{"formula": "Au2GaPb2", "sg": "Cmc2_1, #36", "xc": "GGA-PBEsol", "bulk modulus [GPa]": 48}
{"formula": "BaPd2Si", "sg": "Pmmn, #59", "xc": "MACE-MPA-0 (machine-learned potential)", "remark": "without LO-TO splitting", "top optical phonon [cm-1]": 292}
{"formula": "C6H14Se5", "sg": "C2, #5", "case": "at 3 GPa", "xc": "HSE06+BSE", "binding energy of the lowest direct exciton [eV]": 0.869, "energy of the lowest bright exciton [eV]": 3.160, "refractive index at 589 nm with excitons": 2.129}
{"formula": "Ir2Ni2Ge3Si", "sg": "Pm", "case": "-1.5% biaxial strain in the (010) plane", "xc": "r²SCAN", "lattice constant a [Å]": 5.166, "lattice constant b [Å]": 3.629, "lattice constant c [Å]": 6.052, "density [g/cm³]": 10.95, "mean distance to the nearest neighbour [Å]": 2.388, "shortest distance from Si to its first shell of neighbours [Å]": 2.370}
{"formula": "ordered Sn0.75Si0.25", "sg": "Pmma, #51", "xc": "r²SCAN", "volume [Å³/atom]": 31.1}
{"formula": "LiBSe2", "sg": "I-42d, #122", "case": "-1% uniaxial deformation along [001]", "xc": "HSE", "mean transverse strain [%]": 0.367}
{"formula": "C7H5IO2", "sg": "P2_1, #4", "case": "at 1.5 GPa", "xc": "HSE06+D3(BJ)", "volume [Å³/atom]": 10.7, "experiment": "C7H5IO2 (P21) at ambient pressure: volume = 11.98 Å³/atom (153 K, diffraction)"}
{"formula": "NiSc", "sg": "Pm-3m", "xc": "HISS", "density of states within about 0.2 eV of the Fermi level [states/eV per atom]": 0.455, "mean Fermi velocity [10⁵ m/s]": 8.892}
{"formula": "pyrolusite (MnO2)", "case": "+0.75% isotropic strain within the (001) plane", "xc": "GGA-PBEsol", "net moment [μB/atom]": 0.00}
{"formula": "YInCu2O2Se2", "sg": "P4mm, #99", "xc": "HSE", "calculated band gap [eV]": 0.00}
{"formula": "In3Ga4P3Sb4", "sg": "R3m, #160", "case": "at 2 GPa", "xc": "r²SCAN", "lattice constant a [Å]": 4.212, "lattice constant c [Å]": 73.01, "density [g/cm³]": 5.345, "mean distance to the nearest neighbour [Å]": 2.534, "shortest distance from Ga to its first shell of neighbours [Å]": 2.346, "longest distance from Ga to its first shell of neighbours [Å]": 2.633}
{"formula": "C2H6Zn", "sg": "P2_1/c, #14", "case": "at 4 GPa", "xc": "HSE06+D3", "volume [Å³/atom]": 7.7}